Simulation summary

| Formula | Space group | measured | Method | Formation energy [eV/atom] |
|---|---|---|---|---|
| Sc₂InH₂ | No. 139 | - | r²SCAN | -0.70 |
| LiTc2Pd2 | R-3m | - | r²SCAN | -0.14 |
| VO2F | Cc | - | r2SCAN+rVV10 | -2.67 |
| Yb₄As₂O | No. 139 | - | r²SCAN | -1.89 |
| Li₃Cu₂Si | No. 164 | - | r2SCAN+rVV10 | -0.15 |
| Li₂CuFeF₆ | No. 1 | - | r2SCAN+U | -2.57 |
| K₃TaSe₂S₂ | No. 42 | - | r2SCAN+rVV10 | -1.39 |
| Sc₈O₁₁ | No. 2 | - | r²SCAN | -3.70 |
| BiCl₂F | No. 11 | - | r2SCAN+rVV10 | -1.70 |
| La₂MgTiO₆ | No. 14 | - | r²SCAN | -3.53 |
| ThSe | Pm-3m | - | r²SCAN | -1.55 |
| MgPd₂Al₂ | No. 164 | - | r²SCAN | -0.71 |
| SnGeBr4 | Pnna | - | r2SCAN+rVV10 | -0.63 |
| NaBa₂LuF₈ | No. 8 | - | r²SCAN | -3.97 |
| Sr5Si3 | I4/mcm | formation enthalpy = -350 kJ/mol (powder, 298 K, Knudsen effusion mass spectrometry and weight loss) | r²SCAN | -0.48 |
| LiBiS2 | C2/m | - | r2SCAN+rVV10 | -0.86 |
| Na₂Pb₂O₃ | No. 12 | - | r²SCAN | -1.36 |
| Na₂(BF₄)(BH₄) | No. 5 | - | r²SCAN | -1.77 |
| Ti7C3O5 | P3m1 | - | r2SCAN+rVV10 | -2.21 |
| NaLiCd2 | P4/mmm | - | r²SCAN | -0.14 |
| LaPdGe | No. 109 | - | r²SCAN | -1.01 |
| SnNbO3Cl | Cc | - | r²SCAN | -2.14 |
| TeI4 | I4/mmm | TeI4 (phase not stated): formation enthalpy = -42.16 kJ/mol (298.15 K, e.m.f.) | r2SCAN+rVV10 | 0.02 |
| stannite Cu₂HgGeS₄ | No. 121 | - | HSE | -0.41 |
| HgUO₄ | No. 166 | - | r2SCAN+rVV10 | -2.30 |
| ThMn₂SiC | No. 63 | - | r²SCAN | -0.52 |
| Y2Pd6B | P4/mmm | - | r²SCAN | -0.80 |
| CaLa₂Si₂Te₂ | No. 166 | - | r²SCAN | -1.40 |
| La₃Ge₂Br₃ | No. 12 | - | r²SCAN | -1.64 |
| Li₂PdGa | No. 216 | - | r²SCAN | -0.54 |
| rhombohedral CsPbF₃ | - | - | HSE | -2.56 |
| Sr₂(BH₄)I₃ | No. 156 | - | r²SCAN | -1.11 |